chalcopyrite CuBSe2 in I-42d, +1% equibiaxial strain in (001) by r²SCAN+D3(BJ) → cell volume per atom 16.8 Å³ per atom
SbF3 in Ama2 by HSE06+D3 → cell volume per atom 16.5 Å³ per atom [experiment: volume 16.76 Å³/atom (diffraction)]
Mg2Bi2AsP in C2 by SCAN+rVV10 → electron band mass 0.16 m_0
HfZr4Au in P4/mmm by DFT-r2SCAN → cell volume per atom 22.0 Å³ per atom
RbCO3 in R-3c by SevenNet-l3i5 (machine-learned potential) → elastic tensor component C44 8.13 GPa, Poisson's ratio from the Hill-averaged bulk and shear moduli 0.360, longitudinal wave velocity of the polycrystalline aggregate 3.343 km s⁻¹, transverse sound velocity vt of the polycrystalline aggregate 1.565 km s⁻¹, Debye temperature ΘD from the average sound velocity 189.0 K
InAl5P6 in R3 by PET-OMat-S (machine-learned potential) → bulk modulus 77 GPa
Hf4C in Pm-3m by DFT-HSE06 → ΔHf -0.25 eV atom⁻¹
SrNa2SiSSe3 in Cm by DFT-PBEsol → theoretical Eg^dir 2.208 eV
B2AsN in P-4m2, +1% equibiaxial strain in (001) by MACE-MPA-0 (machine-learned potential) (remark: doubtful: it relaxed to a cell whose proportions differ from the given one's by over 8%; without LO-TO splitting) → maximum zone-center phonon frequency (no LO-TO splitting) 771 cm⁻¹
Zn3Si2GeP6 in C2 by DFT-r2SCAN → ΔHf -0.32 eV atom⁻¹
Mg3ZnSeTe3 in Cm, +1.5% biaxial strain in the (100) plane by GLLB-SC → theoretical energy gap 2.97 eV
Sr2IrRuFe2Ge4 in C222 by PBEsol+DMFT → largest paramagnetic-state d-shell local moment at long times 1.539 μ_B, max. d-shell μ_inst 2.190 μ_B, quasiparticle mass enhancement 2.747
Ge2SSe2Te in P3m1, lattice parameters set to Pt2SSe2Te values by DFT-r2SCAN → N(E) within ~0.2 eV of EF 0.380 states/eV per atom
MgCd2Zn2S5 in Imm2, -1% equibiaxial strain in (001) by PET-OMat-S (machine-learned potential) (remark: without LO-TO splitting) → maximum zone-center phonon frequency (no LO-TO splitting) 380 cm⁻¹
SrPb2Bi in P4/mmm by vdW-DF3-opt1 (remark: doubtful) → average band velocity magnitude at EF 6.206 10⁵ m/s
gallium niobate in Cmcm by PBEsol+U → directional harmonic mean hole mass ⟨1/mh*⟩⁻¹ 1.358 m_0
Sr2PbSnO in P4/mmm by DFT (LDA) (remark: doubtful: it includes the strain energy of another functional's geometry) → mixing energy relative to Sr3SnO and Pb3SnO in the Pm-3m structure -79.07 meV per atom
K4OBr2 in I4/mmm by DFT-HSE06 → theoretical Eg^dir 2.194 eV
CaSr4 in R-3m, lattice parameters set to BaSr4 values by DFT-r2SCAN → ⟨dNN⟩ 4.156 Å, mean distance between the calcium site and the 8 closest atoms 4.178 Å
Nb4VW3Al4 in P2/m by MACE-MPA-0 (machine-learned potential) → VRH shear modulus G 79.90 GPa, VRH Young's modulus 207.9 GPa, highest Γ-point phonon frequency of the simulation cell 421.4 cm⁻¹, mixing energy relative to NbVAl and NbWAl in the Imma structure -3.137 meV per atom, Poisson's ratio from the Hill-averaged bulk and shear moduli 0.301, longitudinal wave velocity of the polycrystalline aggregate 5.568 km s⁻¹
zincblende beryllium selenide in F-43m, +1.5% equibiaxial strain in (001) by DFT-r2SCAN → cell volume per atom 17.6 Å³ per atom
CdIn2SiN4 in I-42m, at p = 10 GPa by MS0 → cell volume per atom 13.0 Å³ per atom
Y3Au2Ga in P4/mmm, [100] axis strained uniaxially by +0.75% by r²SCAN+SOC → cell volume per atom 22.9 Å³ per atom
PbGe4SiN8 in R3m by PET-OMat-S (machine-learned potential) → bulk modulus 187 GPa
NbWGe2Si2 in C2/m by DFT-PBEsol → N(E) within ~0.2 eV of EF 0.279 states/eV per atom, VRH shear modulus G 152.1 GPa, VRH Young's modulus 359.7 GPa, free-carrier plasma energy averaged over all directions 4.147 eV, product of resistivity and electron mean free path, averaged over directions 17.22 10⁻¹⁶ Ω m², Poisson's ratio from the Hill-averaged bulk and shear moduli 0.183
Au6LiAg in Cmmm by HSE12 → theoretical energy gap 0.00 eV
Ti4ZnInN2 in P-6m2, -3% uniaxial strain along [1-100] by AM05 → N(E) within ~0.2 eV of EF 0.481 states/eV per atom
W4VC5 in P-6m2 by r²SCAN+SOC → cell volume per atom 10.2 Å³ per atom
CsSnS3 in P-1 by DFT-PBEsol → static k value 9.6
NaLiRaSnSe4 in I-4, [001] axis strained uniaxially by +2.4% by DFT-r2SCAN (remark: without LO-TO splitting) → maximum zone-center phonon frequency (no LO-TO splitting) 317 cm⁻¹
LuSi2NbO8 in I-4 by DSH+SOC → theoretical Eg^dir 5.407 eV
Sn2GeSi6C in Cm by DFT-r2SCAN → nearest-neighbor distance averaged over Ge atoms 2.194 Å, nearest-neighbor distance averaged over Sn atoms 2.210 Å